C14H14CuN4O8 (P-1): theory against experiment

Volume: calculated: r²SCAN+rVV10 8.75 Å³/atom | lab: 9.10 Å³/atom (130 K, diffraction)